## hexagonal MoWS4 (space group P-6m2)
MACE-MPA-0+D3(BJ) (machine-learned potential) results
formation energy from the elements: -0.97 eV per atom

## SnZnO2 (space group C2/m)
r²SCAN+D3(BJ) results
calculated band gap: 0.00 eV

## Na2MgZnAs2 (space group P-4m2), -1% biaxial strain in the (001) plane
DFT (LDA) results
elastic strain energy: 1.281 meV/atom
mean in-plane stress (negative in compression): -1.021 GPa

## trigonal SiGe (space group P3m1), +3.6% biaxial strain in the (0001) plane
PET-OMAD-S (machine-learned potential) results
remark: without LO-TO splitting
ω_max(Γ): 436 cm-1
expt.: Si0.5Ge0.5 (diamond-type random alloy, Fd-3m): highest zone-centre phonon = 490 cm⁻¹ (film, 300 K, Raman scattering)

## FeCoNi2 (space group P-3m1)
PET-OMat-S (machine-learned potential) results
formation energy from the elements: 0.00 eV per atom

## Ba3SnO4, two-dimensional crystal, +1% uniaxial strain along a shortest lattice vector
HSE06@PBE results
calculated minimum direct energy gap: 1.569 eV

## cubic BaTiO3 (space group Pm-3m), +3.6% shear strain between [001] and [110]
hybrid DFT (HSE06) results
calculated minimum direct energy gap: 3.087 eV
expt.: unstrained BaTiO3 (Pm-3m): band gap = 3.41 eV (thermal gap from high-temperature equilibrium conductivity (above 600 C), conductivity minimum vs PO2)

## rhombohedral CdPbSSe (space group R3m), +1.6% biaxial strain in the (0001) plane, other dimensions held
DFT-PBE results
elastic strain energy: 4.902 meV/atom
mean in-plane stress (negative in compression): 1.953 GPa

## GeCl2, two-dimensional crystal
revPBE results
lowest Γ-point phonon frequency excluding acoustic modes (imaginary reported as negative): -48.14 cm-1

## tetragonal Al2GaAs3 (space group I-4m2)
DFT (LDA) results
density ρ: 4.311 g/cm³
average distance from each atom to its closest neighbor: 2.439 Å
unit cell dimension a: 3.986 Å
c lattice constant: 16.90 Å
average nearest-neighbor distance at the 4-coordinate Al site: 2.442 Å

## rhombohedral Pb4S2SeTe (space group R3m)
DFT-PBEsol results
remark: doubtful
directionally averaged hole effective mass (harmonic mean): 0.136 m₀

## B1 ZnO
BLYP results
average volume per atom: 10.5 Å³ per atom
expt.: ZnO (P63mc): volume = 11.90 Å³/atom (293 K, diffraction)